DFT results

a LiGaSSe(100) slab (Pmn21) (film thickness 3.9 Å) was studied in PBEsol, where its mean nearest-neighbor separation equals 2.347 angstrom, its slab thickness between the outermost nuclei equals 2.402 angstrom and its separation of the closest pair of atoms equals 2.252 angstrom.

Within rev-vdW-DF2, a neutral Si monovacancy (V_Si) (next to 3 Nb, 9 Si and 2 Zr) in ZrNb2TaSi8 (C222) (36 atoms per supercell) is found to have a DOS within ~0.4 eV of E_F of 0.323 states/eV per atom.

Within HSE06@PBE, a LuN(001) slab (Fm-3m) (film thickness 4.7 Å) is found to have a computed lowest direct bandgap of 1.710 eV. As measured, bulk LuN (Fm-3m) has a smallest direct gap of 1.55 eV (optical absorption edge).

Within MACE-MPA-0 (machine-learned potential), a WGeSi(100) slab (Cmmm) (film thickness 9.3 Å) is found to have a specific surface energy of 1.5 J/m².